Simulation summary

Formula & Space group & System & Method & Result & experiment \\
\hline
Sn$_5$Se$_6$ & No. 166 & - & rev-vdW-DF2 & formation enthalpy -0.43 eV per atom & - \\
TiZrVTe$_6$ & No. 8 & (001) plane strained biaxially by +1.6%, remaining dimensions unchanged & r2SCAN+rVV10 & calculated bandgap 0.00 eV & - \\
Au$_2$Pb$_5$ & No. 166 & - & MACE-MPA-0 (machine-learned potential) & lowest zone-center optical phonon frequency (negative if imaginary) 27.40 cm⁻¹ & - \\
orthorhombic iron disilicide & - & - & DFT (LDA) & volume per atom 11.9 Å³/atom & volume 12.54 Å³/atom (diffraction) \\
TaRu$_8$ & No. 139 & -0.5% [001] uniaxial strain & DFT-r2SCAN & DOS within ~0.2 eV of E$_F$ 1.081 states/eV per atom; ΔE vs. the undeformed cell 0.344 meV atom⁻¹; longitudinal stress in uniaxial tension (+) or compression (−) -1.543 GPa & - \\
C$_2$H$_6$Cl$_5$SeTa & No. 36 & - & HSE06+D3(BJ) & calculated minimum direct band gap 3.246 eV & - \\
MgNiO$_2$ & No. 123 & - & DFT-r2SCAN & formation enthalpy -2.09 eV per atom & - \\
Lu$_2$SSe$_2$ & No. 71 & -2% [001] uniaxial strain & AM05 & m$_h$* (harmonic average over directions) 0.326 m_e & - \\
ordered NaSi$_{0.75}$Ge$_{0.25}$ & No. 25 & - & r2SCAN-L & calculated bandgap 0.00 eV & - \\
ZrIr2Si & Cmcm & -0.75% biaxial strain in the (010) plane & DFT-r2SCAN & longest Zr bond length in the first coordination shell 3.267 Å; lattice strain Δd/d$_0$ of the (010) planes 0.677 % & - \\
C6H12N3OP & R3m & at 2 GPa & DFT-r2SCAN & m$_h$* (harmonic average over directions) 1.841 m_e & - \\
MgSc$_2$N & No. 194 & - & DFT-PBEsol & formation enthalpy -1.05 eV per atom & - \\
SrLaLiSTe$_2$ & No. 63 & - & DFT-r2SCAN & formation enthalpy -1.89 eV per atom & - \\
C$_5$H$_8$F$_4$N$_2$O & No. 15 & P = 0.5 GPa & r2SCAN+D3(BJ) & volume per atom 8.4 Å³/atom & C5H8F4N2O (C2/c) at ambient pressure: volume 9.04 Å³/atom (93 K, diffraction) \\
CaY$_2$O$_4$ & No. 227 & - & DFT-HSE06 & calculated bandgap 5.90 eV & - \\
Zr$_4$GaSnC$_2$ & No. 187 & - & DFT-r2SCAN & lattice parameter a 3.357 Å; unit-cell parameter c 14.38 Å; calculated density 6.832 g cm⁻³; average nearest-neighbour interatomic distance 2.491 Å & - \\